First-principles data

* Ca4Ag3Zn [Pmm2]: r2SCAN+rVV10 mean atomic volume 26 Å³/atom
* Mo6Fe3NiN2 [P21]: DFT (r2SCAN) largest atom-resolved magnetic moment 2.83 μB, saturation magnetization 0.62 T, magnitude of the spin polarisation P at the Fermi energy 39 %, FM stabilisation energy against the most favourable competing order 31 meV per magnetic atom
* Cd1 O4 Pd3 [Pm-3n, No. 223]: DFT (r2SCAN) volumetric mass density 8.62 g/cm³, signed distance to the hull of all other phases (positive above) -1 meV per atom, cohesive energy 3.85 eV atom⁻¹, electronic DOS g(E_F) 0.14 per eV per atom
* Al4 Cu4 Mo1 O32 S7 [Cm, No. 8], (11-1) surface plane: DFT (r2SCAN) γ_surf 0.4 J/m^2
* Ge1 O4 Si1 [Cmmm, No. 65]: the RPA on two polymorphs (on r2SCAN's orbitals) RPA energy relative to the other polymorph 14 meV per atom
* Al1 Ge1 H1 Sr1 [P3m1, No. 156], (11-20) surface plane: r2SCAN+rVV10 E_vac − E_VBM 4.1 eV
* rocksalt YN: HISS HISS-predicted energy gap 1.63 eV, computed excess of the smallest direct bandgap over the fundamental bandgap at the HISS level 0.50 eV [measured: band gap = 1.5 eV]
* Ba1 O6 Ta2 [P-31m, No. 162], (0001) surface plane: band alignment (HSE06, as a correction to r2SCAN) (remark: about 2.6 eV more on a face of like energy) E_v(InP) − E_v at the HSE06 level -0.16 eV
* Ag2 Cd1 Sn1 Te4 [I-42m, No. 121]: QSGW QSGW direct band gap 0.89 eV
* InIr2O6 [P21/m], interstitial Mg: DFT (r2SCAN) relaxation volume of one Mg interstitial 8.5 Å3, change in total magnetization of the cell upon insertion of one Mg atom 0.66 μB
* Ca2 O7 Ta2 [Imma, No. 74], (110) surface plane: DFT (r2SCAN) γ_surf 1.1 J/m^2
* Au2 Sr1 Zn4 [P4₂/mnm, No. 136]: DFT (r2SCAN) mean atomic volume 19 Å³/atom
* Ca1 Hg1 Pb1 [P6₃/mmc, No. 194]: DFT (PBEsol) volumetric mass density 9.24 g/cm³, signed distance to the hull of all other phases (positive above) 90 meV per atom, electronic DOS g(E_F) 0.60 per eV per atom
* Cd1 Cu2 Ge1 S2 Te2 [C2, No. 5]: DFT (r2SCAN) volumetric mass density 5.48 g/cm³, signed distance to the hull of all other phases (positive above) 41 meV per atom, cohesive energy 3.24 eV atom⁻¹
* Cd3 Cu2 P10 [R3m, No. 160]: DFT (r2SCAN) mean atomic volume 19 Å³/atom
* scheelite CaWO₄: DD-RSH-CAM with spin-orbit coupling computed bandgap energy 7.3 eV
* Ta2Nb3B6 [Cmmm]: DFT (r2SCAN) bulk modulus 291 GPa
* Ga12 Ho4 Rh1 [Im-3m, No. 229]: DFT (r2SCAN) (remark: 4f moments left out) net magnetic moment μ 0.0 Bohr magnetons per atom
* Ga2 Hg1 Se2 [R-3m, No. 166], (0001) surface plane: band alignment in G0W0 (on r2SCAN's bands) G0W0 ionization potential 6.33 eV, depth of the G0W0 conduction band minimum below the vacuum level at the most stable surface 4.23 eV
* α-AgSbS₂ [C2/c, No. 15], face: (1 0 1), atoms: as cut: a search for surface states (r2SCAN+rVV10) computed total in-gap energy width of surface states 0.04 eV, computed band gap narrowing due to occupied surface states 0.00 eV, computed energy depth to which empty surface states extend into the bandgap 0.04 eV
* Cd1 Cu2 Ge1 S3 Se1 [Cm, No. 8], neutral Cd-site vacancy, Cd-rich: DFT (r2SCAN) ΔE_f 1.8 eV
* Zr5Si2Sb2 [Cmce]: DFT (r2SCAN) volumetric mass density 6.67 g/cm³, signed distance to the hull of all other phases (positive above) -14 meV per atom, cohesive energy 5.69 eV atom⁻¹, electronic DOS g(E_F) 0.48 per eV per atom
* monoclinic wolframite ScNbO₄: hybrid DFT (HSE06) computed minimum vertical gap between the valence and conduction bands 5.22 eV, volumetric mass density 4.83 g/cm³, signed distance to the hull of all other phases (positive above) -51 meV per atom [measured: band gap = 4.8 eV (monoclinic wolframite-type, powder, UV-vis diffuse reflectance)]
* Ag1 Gd2 O4 [Cmce, No. 64]: DFT (r2SCAN) heat of formation -2.7 eV atom⁻¹
* La9 Ni5 O19 [Fmm2, No. 42]: DFT (r2SCAN) heat of formation -2.8 eV atom⁻¹
* Zn2Sn2BiP3 [C2]: r2SCAN+rVV10 net magnetic moment μ 0.0 Bohr magnetons per atom
* Ruddlesden-Popper Ba2SnO4 [I4/mmm], gap: HSE06: the Bethe-Salpeter equation (on r2SCAN's bands, from HSE06's gap) excitation energy of the lowest bright exciton (using the HSE06 band gap) 4.46 eV
* I2 O4 Sr3 Te1 [Amm2, No. 38]: DFT (r2SCAN) volumetric mass density 5.04 g/cm³, signed distance to the hull of all other phases (positive above) -38 meV per atom, cohesive energy 4.48 eV atom⁻¹
* Hg1 Pd1 [P2₁3, No. 198]: DFT (r2SCAN) mean atomic volume 18 Å³/atom [measured: Hg1 Pd1 (P4/mmm): volume = 16.95 Å³/atom (diffraction)]
* Li1 O2 Ta1 [P6₃/mmc, No. 194]: hybrid DFT (HSE06) computed minimum vertical gap between the valence and conduction bands 2.84 eV
* ThCr2Si2-type LaCo₂P₂: DFT (r2SCAN) mean atomic volume 16 Å³/atom
* Au1 La1 Ra1 S3 [Cmcm, No. 63]: r2SCAN+rVV10 (remark: no self-trapped carrier was found) STH binding energy 0.00 eV